First-principles data

[DFT-r2SCAN] CaRuAl11 in C2/m, no. 12: abs(CQ) for Ru = 10.1 MHz, highest nuclear quadrupole resonance frequency of ruthenium = 2.73 MHz
[r2SCAN+rVV10] Na4USe5 in I4/m: calculated bandgap energy = 0.74 eV
[DFT-r2SCAN] Ag2AuAl in P4/nmm, no. 129 (remark: metallic, and in good metals electrons carry most of the heat): K/μ = 4.41, longitudinal sound velocity = 3.67 km/s, transverse elastic wave velocity vt = 1.53 km/s, average sound velocity = 1.73 km/s, θD = 202 K, minimum lattice thermal conductivity κ_min = 0.57 W/m·K
[DFT-r2SCAN] TaNiB3 in Cmcm, no. 63: orbital-resolved DOS at EF for Ta 5d (eV⁻¹ per Ta atom) = 0.46, orbital-resolved DOS at EF for Ni 3d (eV⁻¹ per Ni atom) = 0.97, orbital-resolved DOS at EF for B 2p (eV⁻¹ per B atom) = 0.15
[DFT-r2SCAN] CeY3S6 in P21/m, no. 11: average volume of cerium atoms by Bader partitioning = 20.0 Å^3, average volume of yttrium atoms by Bader partitioning = 14.5 Å^3, average volume of sulfur atoms by Bader partitioning = 29.3 Å^3
[r2SCAN+U] SrFeO3 in C2/m, no. 12: magnetic moment per atom = 0.07 μB/atom [lab value: SrFeO3 (Pm-3m): saturation moment per atom 0.7 μB (in a saturating field, 4 K, pulsed-field magnetization along [111])]
[r2SCAN+rVV10] Ce2PICl in P3m1, no. 156: calculated bandgap energy = 0.00 eV
[DFT-r2SCAN] In in Fmmm, no. 69: real part of the dielectric function at 633 nm = -33, optical dielectric constant (imaginary part, 633 nm) = 18
[DFT-r2SCAN] ScMgRh2 in P4/mmm, no. 123: worst-axis resistivity scaling figure of merit ρ0 × λ = 12.5 ×10⁻¹⁶ Ω m²
[DFT-r2SCAN] ZrCuAl in Imm2: abs(CQ) for Al = 8.73 MHz, highest nuclear quadrupole resonance frequency of aluminum = 2.62 MHz
[DFT-r2SCAN] Sr4YbF10 in I4/mmm, no. 139: absorption cross section per particle volume (C_abs/V) for a small sphere immersed in water, 400 to 700 nm = 1.5 μm²/μm³, absorption cross section per particle volume (C_abs/V) for a small sphere immersed in water, 700 to 1350 nm = 1.3 μm²/μm³
[DFT-r2SCAN] Y6PS5 in C2/m, no. 12: orbital-resolved DOS at EF for Y 4d (eV⁻¹ per Y atom) = 0.65, orbital-resolved DOS at EF for P 3p (eV⁻¹ per P atom) = 0.068, orbital-resolved DOS at EF for S 3p (eV⁻¹ per S atom) = 0.068
[r2SCAN+rVV10] Hg2OCl in C2/c, no. 15: abs(CQ) for Cl = 24.5 MHz, highest nuclear quadrupole resonance frequency of chlorine = 12.6 MHz
[DFT-r2SCAN] MgMnPt6 in P4/mmm, no. 123: real part of the dielectric function at 633 nm = -5.7, optical dielectric constant (imaginary part, 633 nm) = 24
[r2SCAN+rVV10] CsCl-type RbBr in Pm-3m: elastic constant C11 = 40.8 GPa, elastic constant C12 = 9.1 GPa, elastic constant C44 = 9.9 GPa
[DFT-r2SCAN] La2IrZn7 in P-4m2, no. 115: CIELAB lightness = 81, redness (a*) = 1, yellowness (b*) = 4, chroma (C*ab) = 4